LAK predicts that CsCl-type nickel monoaluminide has a DOS near E_F (about ±0.2 eV) of 0.430 states/eV per atom, an average electron speed at the Fermi level of 7.071 10⁵ m/s, a VRH shear modulus G of 92.23 GPa, a Young's modulus E in the Hill approximation of 236.2 GPa, an elastic stiffness constant C11 of 244.0 GPa and an elastic stiffness constant C12 of 146.9 GPa. As measured, NiAl (Pm-3m) has a shear modulus of 71.5 GPa (B2, 298 K), a Young's modulus of 188 GPa, a C11 of 204.6 GPa (single crystal) and a C12 of 143 GPa (B2, single crystal, 298 K). DFT (r2SCAN) gives MgMnSeTe (Pmm2, No. 25) (remark: not the ground state; without LO-TO splitting) a highest-frequency Γ mode without LO–TO splitting of 272 cm⁻¹.